Computed values

* Mn-Al compound Mn2Al (space group I4/mmm), (110) in-plane biaxial strain of +1%, no out-of-plane cell relaxation: PBEsol density of electronic states g(E) within roughly 0.2 eV on either side of the Fermi level 0.897 states/eV per atom, average band velocity magnitude at EF 2.140 10⁵ m/s, energy relative to the unstrained structure 3.700 meV per atom, mean biaxial stress (tension positive) 5.064 GPa
* Zr-Hg-Ga compound Zr2HgGa (space group P4/mmm): PBEsol volume per atom 19.2 Å3/atom
* C14H16As2S6 (space group P-1), under an applied pressure of 4 GPa: HSE06+D3(BJ) volume per atom 9.8 Å3/atom
* SrLa2Pd9 (space group R-3m), at 12 GPa: r²SCAN lattice parameter along the a axis 5.301 Å, unit-cell parameter c 26.31 Å, mass density 10.29 g/cm³, average nearest-neighbor distance 2.739 Å, shortest bond length from Sr to its first coordination sphere 3.061 Å, distance from strontium to the furthest atom in its first coordination sphere 3.635 Å
* CH4N2O (space group P21212): rVV10 directional harmonic mean hole mass ⟨1/mh*⟩⁻¹ 2.856 m0
* scandium oxide (Sc3O) (space group R-3c): SevenNet-l3i5 (machine-learned potential) min. optical phonon freq. at Γ (imag. as negative) 121.5 1/cm
* Zr2Mo3WO16 (space group P1), +0.5% biaxial strain in the (001) plane: r²SCAN lattice parameter along the a axis 7.026 Å, lattice parameter b 7.032 Å, unit-cell parameter c 7.491 Å, mass density 5.224 g/cm³, average nearest-neighbor distance 1.835 Å, shortest bond length from W to its first coordination sphere 1.717 Å
* B1 CeN, -1% equibiaxial strain in (111): PBEsol volume per atom 15.4 Å3/atom [observed: unstrained CeN (Fm-3m): volume = 15.73 Å³/atom (diffraction)]
* BiIn2FeO6 (space group R3): r²SCAN (remark: not the ground state) average electron effective mass 2.57 m0
* chalcopyrite CdSiAs2: r²SCAN ΔHf -0.20 eV atom⁻¹ [observed: formation enthalpy = -74.5 kJ/mol]
* Au-In compound Au5In (space group R32): HSE06 B0 134 GPa
* Ga3In4As4Sb3 (space group R3m), at 8 GPa: r²SCAN volume per atom 25.7 Å3/atom